Calculated properties

| Crystal | Space group | System | Functional | Remark | Result | experiment |
|---|---|---|---|---|---|---|
| Si | P21/m | C substituting for Si (site 6 of 9), 1 in 36 | hybrid DFT (HSE06) | - | calculated largest energy gap near the Fermi level 1.043 eV; calculated occupied-unoccupied gap 1.043 eV | undoped Si (adamantine, Fd-3m): band gap 1.12 eV (300 K) |
| CdC2O4 | P21/c | Si substituting for C, 1 in 8 | DFT (r2SCAN) | - | calculated largest energy gap near the Fermi level 3.191 eV; calculated occupied-unoccupied gap 3.191 eV | - |
| Pt₄SnS₁₀ | P1̄ | - | N12 | - | calculated largest energy gap near the Fermi level 1.048 eV; calculated occupied-unoccupied gap 1.048 eV | - |
| SnPbS₂ | C2/m | neutral S-site vacancy (site 4 of 4), supercell of 48 atoms | optB88-vdW | - | calculated largest energy gap near the Fermi level 0.282 eV; calculated occupied-unoccupied gap 0.000 eV | undoped SnPbS2 (Pnma): optical gap 1.05 eV |
| Al₆As₅Sb | C222 | neutral Al-site vacancy (next to 4 As), supercell of 24 atoms | hybrid DFT (HSE06) | - | calculated largest energy gap near the Fermi level 1.201 eV; calculated occupied-unoccupied gap 0.000 eV | - |
| alpha-PbO | - | - | hybrid DFT (HSE06) | - | calculated largest energy gap near the Fermi level 1.886 eV; calculated occupied-unoccupied gap 1.886 eV | band gap 1.8 eV (tetragonal alpha-PbO (litharge), single crystal, reflectivity) |
| CaSeO₄ | Cmce | Se-site vanadium, on 1 of 4 sublattice sites | hybrid DFT (HSE06) | - | calculated largest energy gap near the Fermi level 3.545 eV; calculated occupied-unoccupied gap 2.100 eV; net spin magnetisation per cell 1 Bohr magnetons; largest on-site spin moment 0.761 Bohr magnetons | - |
| ZnBe₃O₄ | I4̄2m | Zn-site Hg, on 1 of 4 sublattice sites | B3PW91 | - | calculated largest energy gap near the Fermi level 4.833 eV; calculated occupied-unoccupied gap 4.833 eV | - |
| Tl₃AgTe₂ | P2₁/c | Tl-site Hg (12-fold site), on 1 of 12 sublattice sites | TASK | - | calculated largest energy gap near the Fermi level 1.415 eV; calculated occupied-unoccupied gap 0.000 eV | - |
| SiTe₂ | - | free-standing 2D crystal | DFT (r2SCAN) | - | calculated largest energy gap near the Fermi level 1.784 eV; calculated occupied-unoccupied gap 1.784 eV | - |
| BSF | Amm2 | - | HSE06+D3(BJ) | - | calculated largest energy gap near the Fermi level 3.673 eV; calculated occupied-unoccupied gap 3.673 eV | - |
| double perovskite NiMnBi₂O₆ | P2₁/c | neutral Ni-site vacancy, supercell of 40 atoms | HISS | - | calculated largest energy gap near the Fermi level 1.716 eV; calculated occupied-unoccupied gap 0.305 eV; net spin magnetisation per cell 16 Bohr magnetons; largest on-site spin moment 2.821 Bohr magnetons | - |
| GeSi₅ | Amm2 | Ge-site C, on 1 of 12 sublattice sites | DFT-PBEsol | - | calculated largest energy gap near the Fermi level 0.238 eV; calculated occupied-unoccupied gap 0.238 eV | - |
| AlYGeO₅ | Pbam | - | DD-RSH-CAM | - | calculated largest energy gap near the Fermi level 7.640 eV; calculated occupied-unoccupied gap 7.640 eV | - |
| Ti₃Pb₂O₈ | P1̄ | Pb-site Ga, on 1 of 4 sublattice sites | vdW-DF-cx | - | calculated largest energy gap near the Fermi level 1.988 eV; calculated occupied-unoccupied gap 0.110 eV | - |
| ordered MgZr₀.₅Ti₀.₅N₂ | P2/m | - | hybrid DFT (HSE06) | - | calculated largest energy gap near the Fermi level 1.560 eV; calculated occupied-unoccupied gap 1.560 eV | - |
| GeSi₂N₄ | P2₁/m | - | hybrid DFT (HSE06) | - | calculated largest energy gap near the Fermi level 5.315 eV; calculated occupied-unoccupied gap 5.315 eV | - |
| Ga₃B₃NAs₅ | P2 | - | hybrid DFT (HSE06) | - | calculated largest energy gap near the Fermi level 0.582 eV; calculated occupied-unoccupied gap 0.582 eV | - |
| ordered Hf₀.₇₅Ti₀.₂₅O₂ | P4̄3m | neutral interstitial O, supercell of 24 atoms | DD-RSH-CAM | - | calculated largest energy gap near the Fermi level 6.064 eV; calculated occupied-unoccupied gap 6.064 eV | - |
| CoB₂SnO₆ | R3̄ | - | r2SCAN0 | - | calculated largest energy gap near the Fermi level 5.931 eV; calculated occupied-unoccupied gap 5.931 eV; largest on-site spin moment 2.761 Bohr magnetons | - |
| SnZnCu₂O₄ | C2/m | Zn-site Ga, on 1 of 4 sublattice sites | DFT (r2SCAN) | - | calculated largest energy gap near the Fermi level 0.466 eV; calculated occupied-unoccupied gap 0.000 eV | - |
| InSb₅Te₉ | P3m1 | - | MN15 | - | calculated largest energy gap near the Fermi level 1.289 eV; calculated occupied-unoccupied gap 1.289 eV | - |
| Pb3SnS4 | Amm2 | As substituting for S (next to 3 Pb and 2 Sn), 1 in 12 | hybrid DFT (HSE06) | - | calculated largest energy gap near the Fermi level 0.884 eV; calculated occupied-unoccupied gap 0.000 eV | - |
| VTiO₃ | R3̄ | - | hybrid DFT (HSE06) | - | calculated largest energy gap near the Fermi level 1.334 eV; calculated occupied-unoccupied gap 1.334 eV; largest on-site spin moment 2.401 Bohr magnetons | - |
| ilmenite-type NbLiO₃ | R3̄ | Nb-site In, on 1 of 8 sublattice sites | DD-RSH-CAM | doubtful | calculated largest energy gap near the Fermi level 2.982 eV | undoped NbLiO3 (R3c): band gap 4.09 eV (UV absorption edge) |
| InNaSeTe | Cc | - | hybrid DFT (HSE06) | - | calculated largest energy gap near the Fermi level 2.264 eV; calculated occupied-unoccupied gap 2.264 eV | - |
| Rb2Ag2GeS4 | C2/c | Se substituting for S (site 2 of 2), 1 in 16 | HSE12 | - | calculated largest energy gap near the Fermi level 3.372 eV; calculated occupied-unoccupied gap 3.372 eV | - |
| Cd₄Mg₂S₃Se₃ | P3m1 | neutral S-site vacancy (next to 3 Cd and 1 Mg), supercell of 36 atoms | hybrid DFT (HSE06) | - | calculated largest energy gap near the Fermi level 1.967 eV; calculated occupied-unoccupied gap 1.967 eV | - |
| tetragonal VLaO₄ | I4₁/amd | La-site Hf, on 1 of 8 sublattice sites | hybrid DFT (HSE06) | - | calculated largest energy gap near the Fermi level 4.298 eV; calculated occupied-unoccupied gap 0.000 eV | undoped VLaO4 (monoclinic monazite, P21/c): band gap 3.5 eV (powder) |
| BeZn8Te9 | R3m | far pair | HISS | - | calculated largest energy gap near the Fermi level 2.778 eV; calculated occupied-unoccupied gap 2.778 eV | - |
| ordered Cd₀.₇₅Hg₀.₂₅Se₀.₅Te₀.₅ | Cm | Te-site Sb (next to 2 Cd and 2 Hg), on 1 of 8 sublattice sites | TASK | - | calculated largest energy gap near the Fermi level 0.891 eV; calculated occupied-unoccupied gap 0.000 eV | - |
| CuLi₄Cl₅ | R3m | Li-site Hg (site 3 of 4), on 1 of 16 sublattice sites | hybrid DFT (HSE06) | - | calculated largest energy gap near the Fermi level 2.207 eV; calculated occupied-unoccupied gap 0.776 eV; net spin magnetisation per cell 1 Bohr magnetons; largest on-site spin moment 0.234 Bohr magnetons | - |